Calculated properties

Compound  Symmetry  System  Method  Remark  Highest zone-center phonon [cm⁻¹]  measured
Pt-Ni-Pd compound Pt8NiPd  P4/m  (001) biaxial strain, ε = +0.8%  EAM (force field)  without LO-TO splitting  192  -
SrHfP2O8  C2/m  -  MACE-MPA-0 (machine-learned potential)  without LO-TO splitting  1152  -
Sr2Cr3As2O2  I-4m2  at 12 GPa  MACE-MPA-0 (machine-learned potential)  without LO-TO splitting  606  -
TiMoP2 (titanium molybdenum phosphide)  P-3m1  -  PBEsol  without LO-TO splitting  422  -
Gd-Fe compound GdFe2  F-43m  -  r²SCAN  doubtful; without LO-TO splitting  191  -
L12 HfPt3  -  -2.25% (001) biaxial strain, out-of-plane dimension fixed  SG4  without LO-TO splitting  195  -
Co2Ni2GeSi  P4mm  on the lattice of Pd2Ni2GeSi  PBEsol  without LO-TO splitting  367  -
Rh-Cu compound Rh5Cu  P4/mmm  P = 4 GPa  HSE06  without LO-TO splitting  264  -
Cd2MgCaSe4 (cadmium magnesium calcium selenide)  P2/m  -  PET-MAD-S 1.6+D3(BJ) (machine-learned potential)  without LO-TO splitting  251  -
NbAs2 (niobium arsenide)  C2/m  +3% (100) biaxial strain, out-of-plane dimension fixed  PBEsol  without LO-TO splitting  268  unstrained NbAs2 (monoclinic, C2/m): highest zone-centre phonon 300 cm⁻¹ (single crystal, 10 K, polarized Raman scattering)
W4S3Se5  P3m1  +2.4% biaxial strain in the (0001) plane, other dimensions held  r²SCAN+D3(BJ)  without LO-TO splitting  411  -
cinnabar (HgS)  P3221  (0001) biaxial strain, ε = +1%  rev-vdW-DF2  without LO-TO splitting  323  unstrained HgS (P3121): highest zone-centre phonon 342 cm⁻¹ (Raman and infrared spectroscopy)
N2S3O2  C2/c  P = 2 GPa  rVV10  without LO-TO splitting  1125  -
Ni-Cu-Al compound Ni2CuAl3  Cmmm  P = 5 GPa  r²SCAN  without LO-TO splitting  368  -
Nb-Pd compound Nb4Pd  Fmmm  -  PBEsol  without LO-TO splitting  214  -
ordered Cd0.75Hg0.25S0.25Te0.75  P3m1  -  PET-MAD-S 1.6+D3(BJ) (machine-learned potential)  without LO-TO splitting  266  -
Ca3SnSe4 (calcium tin selenide)  Cmmm  -  r²SCAN  without LO-TO splitting  236  -
Ge4F4I3Br  Cm  -  r²SCAN+rVV10  without LO-TO splitting  503  -
Co8B3C  P422  -  PBEsol  without LO-TO splitting  553  -
NbOCl2Br  C2/m  at 2 GPa  r²SCAN+D3(BJ)  without LO-TO splitting  417  -
HgTl2PbBr4  C2/m  -2.25% biaxial strain in the (010) plane  PBEsol  without LO-TO splitting  133  -
TiOs2Ge (titanium osmium germanide)  Fm-3m  -  HSE06  without LO-TO splitting  276  -
Sr2MnSnO6  I4/m  -2.4% biaxial strain in the (001) plane  r²SCAN  without LO-TO splitting  816  -
CuAgZnSiSe4  I-4  -  r²SCAN  without LO-TO splitting  399  -